Computed values

CsGeB3O7 (space group Pna2_1) by r2SCANh => calculated direct band gap 6.51 eV; vs experimental value: band gap = 5.76 eV
Mn4Nb2O9 (space group P-3c1) by RPBE (remark: in its own antiferromagnetic order) => net magnetization 0.0 Bohr magnetons per atom
AgCd2GaS4 (space group Pmn21) by PBE => formation enthalpy -0.6 eV/atom
karrooite (magnesium dititanate) (space group Cmcm) by BLYP => calculated direct band gap 2.81 eV; vs experimental value: band gap = 3.6 eV (298 K)
Pb4(BO3)2(SO4) (space group P2_1/c) by r2SCAN+D3 => formation enthalpy -1.8 eV/atom
RbAg2SbS4 (space group P3221) by r2SCAN0 => calculated VBM–CBM gap 2.8 eV
tausonite (strontium titanate) by PBE+D3 (remark: the highest of several) => long-wavelength LO phonon frequency ωLO 757 cm^-1
orthorhombic perovskite samarium scandate by optB86b-vdW => volume 13 Å3/atom; vs experimental value: volume = 12.70 Å³/atom (diffraction)
manganese phosphorus trisulfide (space group C2/m) by rVV10 => lattice parameter a 6.071 angstrom, cell length b 10.526 angstrom, c-axis lattice parameter 6.744 angstrom, unit-cell angle β 107.31 °; vs experimental value: a = 6.05, b = 10.52, c = 6.8 Å (monoclinic layered, powder, 300 K, diffraction, on the paper's own axes)
lutetium manganite (space group P6_3cm) by RPBE => spin magnetic moment of Mn 3.11 Bohr magnetons; vs experimental value: ordered moment = 3.3 μB (for Mn, 10 K, neutron powder diffraction)
Sr2ZnSn2OS6 (space group P-421m) by LDA => lattice parameter a 9.514 angstrom, c-axis lattice parameter 6.183 angstrom; vs experimental value: a = 9.664, c = 6.33 Å (tetragonal)
B2 ZrRu (space group Pm-3m) by r2SCAN+D4 => volume 17 Å3/atom; vs experimental value: volume = 17.21 Å³/atom (diffraction)
RbY(TeO3)2 (space group Pnma) by r2SCAN => formation enthalpy -2.0 eV/atom
L12 PdCu3 by r2SCAN+D3 => formation enthalpy -0.1 eV/atom
Mn3Ta2O8 (space group I4_1/a) by r2SCANh => calculated direct band gap 3.40 eV
cubic germanium telluride by PBE => formation enthalpy -0.1 eV/atom; vs experimental value: GeTe (R3m): formation enthalpy = -49.5 kJ/mol (powder, 298 K)
CeNiC2 (space group Amm2) by HSE06 => spin magnetic moment of Ce 1.00 Bohr magnetons; vs experimental value: ordered moment = 0.25 μB (orthorhombic CeNiC2 type, for Ce, neutron diffraction)
cubic sodium sulfide by MACE-MPA-0 (a learned potential that was trained on PBE), at its own relaxed structure and not DFT's => volume 24 Å3/atom; vs experimental value: volume = 23.39 Å³/atom (diffraction)
dicalcium nitride (space group R-3m) by optB88-vdW => single-crystal elastic constant C33 58.5 GPa, single-crystal elastic constant C44 4.1 GPa, single-crystal elastic constant C66 37.9 GPa
niobium triselenide (space group P2_1/m) by BEEF-vdW => net magnetization 0.0 Bohr magnetons per atom
B2 NiGa by HSEsol => lattice parameter a 2.854 angstrom; vs experimental value: a = 2.879 Å (β, CsCl type)
beta-brass (CuZn) by rVV10 => incompressibility 114 GPa; vs experimental value: bulk modulus = 116.2 GPa (from measured elastic constants)
δ-tantalum nitride by PBEsol => lattice parameter a 4.376 angstrom; vs experimental value: a = 4.323 Å (cubic, powder)
thio-LISICON Li4GeS4 by PBE0 => lattice parameter a 14.033 angstrom, cell length b 7.735 angstrom, c-axis lattice parameter 6.167 angstrom; vs experimental value: a = 14.034, b = 7.755, c = 6.15 Å (diffraction, on the paper's own axes)